Simulation summary

triclinic BeK₂Si₅S₁₂ in #1 was studied in r2SCAN+rVV10, where its magnetic moment equals 0.00 μ_B/atom.
Fe5F14 in Cmmm (element: Fe) was studied in r2SCAN+U+V (U and V by linear response), where its largest magnetic moment on any atom calculated with r2SCAN+U+V equals 4.09 Bohr magnetons.
Within r2SCAN+U, LiFeF4 in Pnc2 is found to have a formation energy from the elements of -2.82 eV/atom.
Ca3SiO5 in R-3 was studied in r²SCAN, where its cell volume per atom equals 16.7 Å^3/atom. As measured, Ca3SiO5 (Cm) has a volume of 13.36 Å³/atom (diffraction).
PtRh2O4 in R-3m was studied in r²SCAN, where its cell volume per atom equals 11.8 Å^3/atom.
orthorhombic VCo₂LiS₄ in #42 was studied in r²SCAN, where its calculated min. direct gap equals 0.78 eV.
orthorhombic TbB₂C in #55 was studied in GGA-PBE (remark: 4f levels left out), where its calculated VBM–CBM gap equals 0.00 eV.
orthorhombic LiNH₃I in #36 was studied in optB86b-vdW, where its E_exf equals 17.7 meV Å⁻², its monolayer ionization potential equals 5.30 eV, its isolated-layer net areal moment density m/A equals 0 μB per nm², its calculated monolayer Eg,dir − Eg equals 0.00 eV and its calculated band gap increase from bulk to freestanding monolayer equals -0.37 eV.
tetragonal InPdMg in #127 was studied in r2SCAN+rVV10, where its cell volume per atom equals 19.4 Å^3/atom.
MgZnS2 in Pmc21 was studied in HSE, where its calculated min. direct gap equals 3.90 eV.
rhombohedral Cr₂BiAgO₆ in #146 (transition: Curie) was studied in r2SCAN linear response, where its paramagnetic Curie temperature θp from linear-response theory equals 435 K and its magnon bandwidth from linear-response theory equals 135 meV.
tetragonal Pt₂LaO₄ in #88 was studied in GGA-PBEsol, where its magnetic moment equals 0.00 μ_B/atom.